| Crystal | Symmetry | Case | Theory | Cell volume per atom [Å³ per atom] | measured |
|---|---|---|---|---|---|
| triclinic Cu₂NbO₃ | P1, no. 1 | - | DFT-r2SCAN | 13.2 | - |
| K5In7 | P4/mmm | - | DFT-r2SCAN | 43.6 | - |
| CoPd3 | P-6m2 | - | DFT-r2SCAN | 14.1 | - |
| PrPtPb | F-43m | - | DFT-r2SCAN | 27.2 | - |
| rhombohedral YFe₂OsB₂ | R3̄m, no. 166 | - | DFT-r2SCAN | 12.2 | - |
| monoclinic TlPb₂O₂I | P2₁/m, no. 11 | - | r2SCAN+rVV10 | 25.8 | - |
| tetragonal BiPO₄ (bismuth orthophosphate) | I4₁/a, no. 88 | - | DFT-r2SCAN | 11.8 | BiPO4 (P21/m): volume 13.44 Å³/atom (diffraction) |
| monoclinic BiGaZrO₅ | P2₁/c, no. 14 | - | r2SCAN+rVV10 | 12.8 | - |
| trigonal Ti₂MoFe₆ | P3m1, no. 156 | - | DFT-r2SCAN | 13.2 | - |
| monoclinic Ru₂P₂Se | P2₁, no. 4 | - | r2SCAN+rVV10 | 15.3 | - |
| rhombohedral Rh₂Te₆O₁₅ | R3̄, no. 148 | - | HSE06+D3 | 13.5 | - |
| rhombohedral NiMoO₃ | R3c, no. 161 | - | r2SCAN+U | 10.8 | - |
| trigonal MnPd₅Pt₃ | P31m, no. 157 | - | DFT-r2SCAN | 15.0 | - |
| tetragonal SrLaFeTiSiN₃ | P4/nmm, no. 129 | - | DFT-PBEsol | 14.5 | - |
| LaCoInO5 | R-3 | - | r2SCAN+U | 12.0 | - |
| cubic ScFe₁₀Co₅Be₃₂ | F4̄3m, no. 216 | - | DFT-r2SCAN | 8.8 | - |
| triclinic BaCoGaN₂ | P1̄, no. 2 | - | DFT-r2SCAN | 17.5 | - |
| CrB-type HfAl | Cmcm | - | DFT-r2SCAN | 18.8 | - |
| orthorhombic KMgZnSbTe | Pnma, no. 62 | - | HSE06+D3 | 28.4 | - |
| rhombohedral BeNi₃O₄ | R3m, no. 160 | - | DFT-HSE06 | 8.8 | - |
| orthorhombic Ag₃GaI₄ | Cmcm, no. 63 | - | r2SCAN+rVV10 | 32.0 | - |
| MgRu2Te5 | Cmc21 | - | r2SCAN+rVV10 | 23.6 | - |
| Au2MnIn | Fm-3m | - | DFT-r2SCAN | 18.0 | - |
| orthorhombic ZrTi₂C | Cmcm, no. 63 | - | DFT-r2SCAN | 15.6 | - |
| orthorhombic UReO₆ | P2₁2₁2₁, no. 19 | - | r2SCAN+rVV10 | 15.7 | - |
| orthorhombic YFeO3 | Pnma | - | DFT-HSE06 | 11.2 | volume 11.19 Å³/atom (diffraction) |
| monoclinic ZrNbMoN₅ | P2₁/c, no. 14 | - | DFT-r2SCAN | 13.3 | - |
| monoclinic GeSb₂O₇ | C2/c, no. 15 | - | r2SCAN+rVV10 | 10.7 | - |
| orthorhombic FePdSbO₅ | Imma, no. 74 | - | r2SCAN+U+rVV10 | 13.5 | - |
| Mn2SnGe | P-6m2 | - | DFT-r2SCAN | 18.4 | - |
| rhombohedral In₂BiSe | R3̄m, no. 166 | NSP calculation | r2SCAN+rVV10 | 27.3 | - |
| monoclinic Ca₂Fe₃O₇ | P2₁, no. 4 | - | DFT-r2SCAN | 12.8 | - |